In5P2As3 (space group I-4m2); PBE0; computed lowest direct band-gap energy E_dir 1.120 eV; vs expt.: In5P2As3 (alloy, F-43m): band gap = 0.79 eV (film, 77 K, photoluminescence)
AgBC4P3N (space group R3m); PET-OMAD-S (machine-learned potential); bulk modulus K 30 GPa
K2BaCd2O4 (space group C2/m); HSE06; average distance from the K site to its 5 nearest neighbors 2.832 Å
Na2RaSiS4 (space group I-42m); r2SCAN+D3(BJ); atomic volume 24.9 Å³ per atom
Ca2GaSbO6 (space group C2/m); HLE17; computed energy gap 2.61 eV
Hg6SeS5 (space group P1); r2SCAN+D3(BJ); atomic volume 24.5 Å³ per atom
Na2LiSb (space group F-43m); PBEsol; orientationally averaged effective hole mass (harmonic average) 0.223 m0; arithmetic mean of the Voigt and Reuss shear moduli 14.22 GPa; VRH-averaged elastic modulus E 36.14 GPa; C11 36.37 GPa; C12 21.26 GPa
In3SbSe2 (space group Immm), at 0.5 GPa; PET-OMat-S (machine-learned potential); atomic volume 26.8 Å³ per atom
Y2S2Se (space group Immm); PBEsol; computed lowest direct band-gap energy E_dir 2.102 eV
Cd2GeTe4 (space group I-4); PET-MAD-S 1.6 (machine-learned potential); C44 18.51 GPa; νH 0.278; vL (polycrystal) 2.891 km/s; transverse sound velocity vt of the polycrystalline aggregate 1.603 km/s; elastic Debye temperature θD 164.9 K
Sn3GeSi (space group R3m); HISS; atomic volume 28.7 Å³ per atom
Cu3Au-type ZrPt3, +1.5% biaxial strain in the (001) plane, other dimensions held; r2SCAN; average nearest-neighbor distance ⟨dNN⟩ 2.865 Å; shortest center-to-vertex distance in the Pt coordination polyhedron 2.865 Å; longest center-to-vertex distance in the Pt coordination polyhedron 2.887 Å